Crystal & Space group & Functional & Computed electronic band gap [eV] & measured \\
\hline
aragonite-type SrCO$_3$ & - & HSE06 & 6.44 & - \\
CdPbSiS$_4$ & Pnma & r²SCAN+rVV10 & 2.48 & - \\
Al$_2$InSb$_3$ & Cmc2$_1$ & HSE06 & 1.36 & - \\
chalcopyrite BeSnAs2 & I-42d & HSE06+D3 & 1.26 & - \\
Sn$_2$GeI$_6$ & R$\bar{3}$ & HSE06 & 2.44 & - \\
Al$_2$Ba$_3$Sb$_4$ & C2/m & HSE06 & 0.65 & - \\
LaCuO2 & P63/mmc & r²SCAN+U & 3.31 & - \\
KBaTiNbO6 & Pm & HSE06 & 3.67 & - \\
Ta$_6$Rb$_8$O$_{19}$ & I4/m & r2SCAN & 4.18 & - \\
La2NiIrSi2 & Imm2 & revTPSS & 0.00 & - \\
Y$_4$Si$_3$H$_4$Br$_4$F$_{10}$ & P$\bar{1}$ & HSE06 & 3.11 & - \\
Li2Bi2Nb2O9 & P-3c1 & HSE06 & 4.05 & - \\
Al$_2$PaGe & P4/mmm & r2SCAN & 0.00 & - \\
Zn2In3 & I-43d & r2SCAN & 0.00 & - \\
InSbS & Pbam & HSE06 & 1.30 & - \\
HfAs$_2$S$_2$ & R$\bar{3}$m & r²SCAN+rVV10 & 0.00 & - \\
AlGa$_2$N$_3$ & Cmc2$_1$ & r2SCAN & 3.19 & AlGa2N3 (alloy, P63mc): band gap 4.09 eV (film, photoluminescence peak) \\
AlCuTeS & Cc & r2SCAN & 1.82 & - \\
tangeite (CaCuVO$_5$H) & - & HSE06 & 3.66 & - \\
Ga$_6$LiSi & Cmc2$_1$ & r²SCAN+rVV10 & 1.04 & - \\
WAl$_2$O$_6$ & P4$_2$/mnm & r²SCAN+U & 2.35 & - \\
SiC3 & C2/m & r2SCAN & 0.00 & - \\
Sn$_2$TlBr$_5$ & P2$_1$/c & HSE06 & 3.24 & - \\
ZnSnSb2 & R32 & HSE06 & 0.00 & ZnSnSb2 (chalcopyrite, I-42d): band gap 0.4 eV \\